Q: What does HSE give for Na<sub>2</sub>LiVS<sub>2</sub>Se<sub>2</sub> (space group P2)?
A: The calculated VBM–CBM gap is 2.71 eV.

Task: estimate the BLYP result for TiPtAg (space group I4mm).
Answer: calculated VBM–CBM gap 0.00 eV

Task: estimate the LDA result for SnGeO<sub>3</sub> (space group R3).
Answer: calculated VBM–CBM gap 2.59 eV

Experimentally, Nb (Im-3m) has a band gap of 0 eV (a metal, no gap).
Task: estimate the GGA-PBEsol result for omega-Nb (space group P6/mmm).
Answer: calculated VBM–CBM gap 0.00 eV

In experiments on unstrained AuIn2 (Fm-3m), the band gap is 0 eV (a metal, no gap).
Q: What does PBEsol+D3 give for fluorite-type AuIn<sub>2</sub> (ε<sub>biax</sub> = +1% in the (110) plane)?
A: The calculated VBM–CBM gap is 0.00 eV.

Task: estimate the evGW0@r2SCAN result for CsRbGeBr<sub>4</sub> (space group I4mm) (ε<sub>biax</sub> = +2% in the (110) plane).
Answer: calculated VBM–CBM gap 2.47 eV

Q: What does GGA-PBEsol give for Ta4CN (space group C2/m)?
A: The calculated VBM–CBM gap is 0.00 eV.

Task: estimate the B1WC result for RaAlInBr<sub>6</sub> (space group R3).
Answer: calculated VBM–CBM gap 4.16 eV

Task: estimate the HSEsol result for Ba<sub>2</sub>V<sub>3</sub>O<sub>9</sub> (space group P2<sub>1</sub>) (ε_[001] = +2.25%, uniaxial).
Answer: calculated VBM–CBM gap 2.61 eV

Task: estimate the HSE result for HfZrRh<sub>2</sub>As<sub>2</sub> (space group R3m).
Answer: calculated VBM–CBM gap 1.52 eV

Q: What does GAM give for Cs<sub>2</sub>Se (space group Fm-3m) (using the Cs<sub>2</sub>S cell parameters)?
A: The calculated VBM–CBM gap is 1.51 eV.

Q: What does r2SCAN+D3(BJ) give for SnTiPtSe<sub>6</sub> (space group R3)?
A: The calculated VBM–CBM gap is 0.33 eV.

Task: estimate the HSE result for Ti<sub>4</sub>Fe (space group I4/m) (at 6 GPa).
Answer: calculated VBM–CBM gap 0.00 eV

In the lab, unstrained Pd (Fm-3m) shows a band gap of 0 eV (a metal, no gap).
Task: estimate the LDA result for Pd (uniaxially strained by +3.6% along [110], zero transverse strain).
Answer: calculated VBM–CBM gap 0.00 eV

Task: estimate the HSE result for B<sub>3</sub>N<sub>2</sub>As (space group C222).
Answer: calculated VBM–CBM gap 1.63 eV

Task: estimate the HSE result for Sr<sub>2</sub>RuZnO<sub>6</sub> (space group C2/m) (remark: doubtful).
Answer: calculated VBM–CBM gap 0.68 eV

Task: estimate the SOGGA result for Sn<sub>2</sub>Ge<sub>3</sub>SeTe<sub>4</sub> (space group Imm2).
Answer: calculated VBM–CBM gap 0.00 eV

Q: What does WC give for CaHOF (space group R3m) (ε<sub>biax</sub> = +1.6% in the (0001) plane)?
A: The calculated VBM–CBM gap is 4.96 eV.

As measured, PdSe2 (Pbca) has a band gap of 0.4 eV (thermal gap).
Q: What does rev-vdW-DF2 give for 1T-PdSe<sub>2</sub>?
A: The calculated VBM–CBM gap is 0.00 eV.

In the lab, Cd0.25Zn0.75S (alloy, P63mc) shows a band gap of 3.2 eV (film, optical absorption).
Q: What does GGA-PBEsol give for ordered Cd<sub>0.25</sub>Zn<sub>0.75</sub>S (space group R3m) (at 1.5 GPa)?
A: The calculated VBM–CBM gap is 1.57 eV.

Q: What does HSE give for BaScAgTe3 (space group Cmcm)?
A: The calculated VBM–CBM gap is 1.08 eV.

Task: estimate the DD-r2SCANH+SOC result for Sc<sub>3</sub>In<sub>2</sub>YN<sub>6</sub> (space group Amm2).
Answer: calculated VBM–CBM gap 1.68 eV

Q: What does TPSS give for CaYCuAg (space group F-43m) (on the lattice of CaYAuAg)?
A: The calculated VBM–CBM gap is 0.00 eV.

Task: estimate the GGA-PBEsol result for Nb<sub>5</sub>Fe (space group P4/mmm) (ε<sub>biax</sub> = +0.8% in the (001) plane).
Answer: calculated VBM–CBM gap 0.00 eV